ZrSn2S3Se3 [No. 156], at 1 GPa by OFR2 -> calculated bandgap 0.76 eV
SnGaAuS4 [No. 82] by RS-DDH -> calculated bandgap 1.84 eV
r-BN [R3m], at 2 GPa by HSE06 -> calculated bandgap 5.27 eV [experiment: BN (3-layer polytype, R3m) at ambient pressure: optical gap 5.95 eV (8 K, micro-photoluminescence)]
InPdZr6 [No. 200] by HSE06 -> calculated bandgap 0.00 eV